LDA gives a sheet of InSiTe3 an average electron effective mass of 0.29 mₑ. rVV10 gives C10H22Cl4Se2Sn (C2/c) (at 1 gigapascals) (remark: doubtful) an average electron effective mass of 3.70 mₑ. r²SCAN+rVV10 gives SnAsSe (Pnna) (remark: doubtful) an average electron effective mass of 0.38 mₑ. LDA gives RbNiO6I (P312) (at 3 GPa) an average electron effective mass of 1.91 mₑ. GGA-PBEsol predicts that BAl6P2As5 (Imm2) has an average electron effective mass of 0.35 mₑ. r²SCAN+D3(BJ) gives C24H16F4I2N2 (P-1) (uniaxial [010] strain of -1.2%) (remark: doubtful: the cells may differ in a second way, such as a distortion that only some of them made, so their differences needn't come from the stated change) an average electron effective mass of 4.29 mₑ. r²SCAN gives AuCa2O2Cl (R-3m) (-1% biaxial strain parallel to (0001)) an average electron effective mass of 0.56 mₑ. r²SCAN+D3(BJ) gives BaMn2O8 (P-3m1) an average electron effective mass of 1.66 mₑ. r²SCAN+rVV10 predicts that BaGe3O4 (P-62c) (lattice parameters set to BaSn3O4 values) has an average electron effective mass of 0.42 mₑ. In experiments on InP (P63mc), the electron mass is 0.078 m_e (nanostructure, along c, magneto-photoluminescence up to 29 T). r²SCAN gives wurtzite indium(III) phosphide (P63mc) ([0001], [1-100] shear strain component = +2.25%) an average electron effective mass of 0.08 mₑ. rev-vdW-DF2 predicts that orpiment (As2S3) (P21/c) (-1% biaxial strain in the (010) plane) has an average electron effective mass of 1.65 mₑ. GGA-PBEsol predicts that Sn2ZrBaO6 (P4mm) has an average electron effective mass of 0.58 mₑ. TASK gives Ga4BPAs4 (Imm2) an average electron effective mass of 0.30 mₑ. r²SCAN+rVV10 gives Pb3O4 (lead(II,IV) oxide) (Pbam) an average electron effective mass of 0.54 mₑ. r²SCAN+D3(BJ) gives Si6H14O5 (C2) (at 3 gigapascals) an average electron effective mass of 1.03 mₑ. r²SCAN+D3(BJ) predicts that P2Se3S (Cm) has an average electron effective mass of 0.33 mₑ.